Compound; Space group; System; observed; Theory; Mean atomic volume [Å^3/atom]
As8Te9; R-3m, #166; -1% biaxial strain in the (0001) plane; -; PBE+D3(BJ); 26
zinc-blende cadmium sulphide; F-43m, #216; -; volume = 24.81 Å³/atom (diffraction); PBEsol+D3(BJ); 24
ZrSF2; P4/mmm; -; -; PET-OMAD-S (machine-learned potential); 21
CrN5W4; I4/m, #87; at 3 GPa; -; DFT (PBEsol); 10
AlGaSb2; Pm, #6; -; -; DFT (PBEsol); 29
S5Se3Zn8; P3m1, #156; +2% uniaxial strain along [1-100]; -; r2SCAN meta-GGA; 21
In2AgZn; Fm-3m; -; -; r2SCAN meta-GGA; 21
lead hafnate (PbHfO3); P4mm, #99; -; PbHfO3 (Pbam): volume = 14.12 Å³/atom (diffraction); SevenNet-l3i5 (machine-learned potential); 15